Computed values

Task: estimate the r²SCAN+U result for FeMn$_2$Cl$_6$ (space group P4$_2$/mnm).
Answer: largest atomic moment 4.49 μB, magnetisation 0.00 T and lead of parallel spins over the best other order -31 meV per magnetic atom

Task: estimate the DFT (r2SCAN) result for Cd$_4$LaSr$_3$ (space group Im$\bar{3}$m).
Answer: density 5.52 g/cm³, energy above competing phases -6 meV/atom, cohesive energy 2.06 eV/atom and states at Fermi level 0.58 per eV per atom

Experimentally, MnPtGa (P63/mmc) has a saturation moment per atom of 0.8767 μB (Ni2In type, powder, 4 K, VSM magnetometry).
Task: estimate the DFT (r2SCAN) result for hexagonal MnPtGa (space group P63/mmc).
Answer: largest atomic moment 4.04 μB, magnetisation 1.05 T, size of the spin polarisation at Fermi level 1 % and lead of parallel spins over the best other order 9 meV per magnetic atom

Task: estimate the DFT-PBE result for RhFeGe (space group Pnma).
Answer: formation energy -0.24 eV per atom

Task: estimate the r²SCAN+U result for MnPoO3 (space group Pnma).
Answer: largest atomic moment 4.23 μB, magnetisation 0.00 T and lead of parallel spins over the best other order -27 meV per magnetic atom

Task: estimate the PET-OMAD corrected by PBEsol, by classical dynamics result for V$_3$Zr$_2$CsO$_{12}$ (space group R$\bar{3}$c) (temperature: 800).
Answer: mean linear thermal expansion from 300 K to 800 K in dynamics under a potential corrected by DFT -1.3 10⁻⁶/K

Q: What does HSEsol give for Rb2CuRhCl6 (space group Cc) (no spin)?
A: The formation energy is -1.35 eV per atom.

Q: What does DFT-PBE give for ScBiSe$_3$ (space group Pnma)?
A: The volume is 25.2 Å³ per atom.